Calculated properties

According to PBEsol+DMFT, Fe2PtAu3Ir2 (Pmmm) (-0.8% (010) biaxial strain) has a largest lasting moment of a d shell in the paramagnet of 2.770 μB and a largest instantaneous moment of a d shell of 2.935 μB.
At the LDA level, α-tin(II) selenide (+1.2% shear deformation between [100] and [010]) (remark: doubtful) shows an electron effective mass of 0.10 electron masses.
At the SevenNet-0+D3(BJ) (machine-learned potential) level, C4H2N2O4 (P21/c) (P = 6 GPa) shows a volume of 8.4 Å³ per atom. As measured, C4H2N2O4 (P21/c) at ambient pressure has a volume of 10.12 Å³/atom (293 K, diffraction).
According to PBEsol, USi3 (uranium trisilicide) (Pm-3m) has a lattice constant a of 3.985 Å, a density of 8.458 g/cm³ and a mean distance to the nearest neighbour of 2.818 Å. When USi3 (Pm-3m) is measured, a = 4.04 Å (AuCu3 type, given as U-U distance) and the density is 8.11 g/cm³.
According to HSE06+D3(BJ), SO3 (P-421c) (at 2 GPa) has a calculated band gap of 7.65 eV.
According to MACE-MPA-0 (machine-learned potential), TiMoN2 (P4/mmm) has a bulk modulus of 280 GPa.
According to HSE06+D3(BJ), S (sulphur) (P-1) (P = 1 GPa) has a calculated band gap of 3.20 eV. As measured, S (Fddd) at ambient pressure has a band gap of 2.5 eV.
According to HSE06, Cs2SnCl2At2 (I4/mmm) (P = 2 GPa) has an electron effective mass of 0.25 electron masses.
At the HSE06 level, ordered Hg0.25Cd0.75S0.5Se0.5 (R3m) shows a formation energy of -0.62 eV per atom.
At the PET-OMat-S (machine-learned potential) level, YV2O6 (P-31m) (remark: without LO-TO splitting) shows a highest zone-center phonon of 679 cm⁻¹.
According to PBEsol, PbGe4SiN8 (I-4) has a lowest optical phonon at the zone centre (negative if imaginary) of 80.59 cm⁻¹.
According to MACE-MPA-0 (machine-learned potential), LaIn2BiSe4 (P2/m) has a bulk modulus of 33 GPa.
At the MN15-L level, PtAu2AgIn2 (R3m) (P = 6 GPa) shows a density of states within about 0.2 eV of the Fermi level of 0.341 states/eV per atom.
According to HSE12s, FeNi4Cu2 (C2/m) (remark: doubtful: it relaxed to a cell whose proportions differ from the given one's by over 8%) has a volume of 12.6 Å³ per atom.
According to evGW@r²SCAN, Ca3V2O8 (calcium orthovanadate) (C2/m) (-2.25% [010] uniaxial strain) has a calculated band gap of 6.94 eV. In the lab, unstrained Ca3V2O8 (R3c) shows an optical gap of 3.55 eV (powder, UV-vis diffuse reflectance onset).
At the r²SCAN+rVV10 level, Zr2TiPtSe8 (P2/m) (P = 2 GPa) shows a lattice constant a of 6.231 Å, a lattice constant b of 3.688 Å, a lattice constant c of 11.79 Å, a density of 6.480 g/cm³ and a mean distance to the nearest neighbour of 2.573 Å.